Computed values

Ca1 Mg4 O6 Sr1 [C2/m]
functional: DFT-PBEsol
bulk modulus K: 122 GPa

As1 O6 Pb1 V1(11-20) surface [P312], 5.0 Å slab
functional: HISS+SOC
electron affinity χ: 4.64 eV

Ge1 Si1 Ti1 Zr1(010) surface [Pm], 9.2 Å slab
functional: DFT-HSE06
density of states within about 0.2 eV of the Fermi energy: 0.206 states/eV per atom

NaAg2BiBr6 [R3], Zn substituting for Na, 1 in 4
functional: DFT-r2SCAN
substitutional energy: 3.26 eV

Ba1 Cu1 Pd1 Sb2 [P4/nmm], neutral C at an interstitial site (C_i), 30-atom supercell, referenced to the pure elements
functional: DFT-HSE06
remark: doubtful: it includes the strain energy of another functional's geometry
formation energy E_f: 3.46 eV

V3Ru2Ga2 [R-3m], (10-11) surface, 3.6 Å film
functional: DFT-r2SCAN
work function φ: 4.78 eV

Al1 Cu1 Rh2(110) surface [Fm-3m], 8.3 Å slab
functional: r2SCAN+D3(BJ)
density of states within about 0.2 eV of the Fermi energy: 0.818 states/eV per atom

LaZnRhGe2 [I-4m2], (100) surface, 8.3 Å film
functional: DFT-PBEsol
density of states within about 0.2 eV of the Fermi energy: 0.596 states/eV per atom

Mn8 Ta1 Zr3 [Cm]
functional: DFT-r2SCAN
remark: doubtful
density of states within about 0.4 eV of the Fermi energy: 0.952 states/eV per atom
spin polarization ratio near the Fermi energy: -9.58 %
max. atomic spin moment m_s: 3.148 μ_B

Bi2 Ca3 Sb1 [P-31m], neutral Sb self-interstitial (Sb_i), 36-atom supercell, referenced to the pure elements
functional: r2SCAN+D3(BJ)-ATM
remark: doubtful
formation energy E_f: 0.82 eV

Ag1 Mg1 Zn2 [I-4m2], neutral Zn vacancy (VZn) (site 1 of 2), 32-atom simulation cell
functional: r2SCAN+SOC
remark: doubtful
density of states within about 0.4 eV of the Fermi energy: 0.248 states/eV per atom

MnGaAl [Amm2]
functional: SOGGA
density of states within about 0.4 eV of the Fermi energy: 0.563 states/eV per atom
spin polarization ratio near the Fermi energy: 0.07 %
max. atomic spin moment m_s: 1.392 μ_B

Bi1 Cu1 S2(100) surface [Fdd2], 7.6 Å slab
functional: DFT-r2SCAN
electron affinity χ: 3.38 eV

Sr2GeS4 [P21/m], Pb substituting for Sr (site 2 of 2), 1 in 8
functional: WC
remark: doubtful: it includes the strain energy of another functional's geometry
substitutional energy: 3.67 eV

Os1 Ru1 Te4 [P2/m]
functional: DFT-PBEsol
transverse acoustic velocity v_T in polycrystalline form: 2.813 km s⁻¹
Debye temperature (elastic): 328.6 K

Cu3 Ni1 O4 [Fmmm]
functional: PBEsol+SOC
density of states within about 0.4 eV of the Fermi energy: 0.583 states/eV per atom
max. atomic spin moment m_s: 0.264 μ_B
magnitude of the largest atomic orbital magnetic moment: 0.011 μ_B

La5PtZn4 [P4/mmm], (110) surface, 10.5 Å film
functional: r2SCAN+SOC
remark: doubtful: it includes the strain energy of another functional's geometry
surface energy σ: 0.81 J m⁻²

Pd11 Sn4 Ta1 [Ama2], distant dopant pair
functional: DFT-PBEsol
remark: doubtful
energy of the pair relative to the two isolated defects: -0.328 eV

Ca2 Cu1 Pt4 Si3 [P-4m2], neutral Cu-on-Pt antisite (CuPt) (site 3 of 3), 30-atom simulation cell
functional: DFT-PBEsol
density of states within about 0.4 eV of the Fermi energy: 0.496 states/eV per atom

sanmartinite (ZnWO4), As atom occupying an O lattice site (AsO) (2-fold site), 1 in every 16 substituted
functional: r2SCAN+D3(BJ)-ATM
total magnetic moment per cell: 1 μ_B
max. atomic spin moment m_s: 0.354 μ_B

chalcopyrite AgAlS2 [I-42d], Na atom occupying an Ag lattice site (NaAg), 1 in every 10 substituted
functional: r2SCAN+D3(BJ)
theoretical largest gap near E_F: 2.559 eV
theoretical occupied-unoccupied gap: 2.559 eV
experiment: undoped AgAlS2 (I-42d): band gap 3.13 eV (single crystal, room-temperature gap)

Au2 La3 Mg3 Pd1 [P31m], neutral La-on-Mg antisite (LaMg), 54-atom supercell, referenced to the pure elements
functional: PET-OMat-S (machine-learned potential)
formation energy E_f: 0.44 eV

Pd5 Sc4 Y1(101) surface [P4/mmm], 6.5 Å slab
functional: MACE-MPA-0 (machine-learned potential)
surface energy σ: 1.34 J m⁻²

Ni2 Si2 Ta1 Ti1 [Amm2], neutral Si vacancy (VSi) (14-fold site), 24-atom supercell, referenced to the pure elements
functional: MACE-MPA-0 (machine-learned potential)
remark: doubtful: it relaxed to a cell whose proportions differ from the given one's by over 8%
formation energy E_f: 1.45 eV

Ni2Pd4Ge3 [Amm2]
functional: SOGGA
density of states within about 0.4 eV of the Fermi energy: 0.421 states/eV per atom
energy relative to the composition-weighted average of Pd2Ge and Ni2Ge in their P-62m forms: 74.89 meV/atom

Ti2CN [P3m1], Sn substituting for Ti (site 1 of 6), 1 in 24
functional: HSEsol
density of states within about 0.4 eV of the Fermi energy: 0.236 states/eV per atom

VNiGe [P21/m], (001) surface, 6.7 Å film
functional: DFT-PBEsol
work function φ: 4.64 eV

Cd2 Se1 Te2 Zn1(100) surface [Cmc21], 6.6 Å slab
functional: DFT-r2SCAN
surface energy σ: 0.30 J m⁻²

Co4 Zn1(100) surface [I4/m], 8.3 Å slab
functional: DFT-PBEsol
net magnetic moment μ: 1.25 μ_B/atom

B1 Mg2 [P-3m1]
functional: DFT-r2SCAN
lattice constant a: 3.142 angstrom
cell length c: 11.11 angstrom
density: 2.078 g/cm^3
⟨d_NN⟩: 2.465 angstrom
minimum atomic pair distance r_min: 1.814 angstrom

Rh1 Sc2 Zn1 [Fm-3m], neutral Zn-on-Sc antisite (ZnSc), 32-atom simulation cell
functional: r2SCAN+SOC
density of states within about 0.4 eV of the Fermi energy: 0.576 states/eV per atom

Al2 Au5 Zn2(001) surface [C2/m], 5.2 Å slab
functional: HSE12s
theoretical band gap: 0.00 eV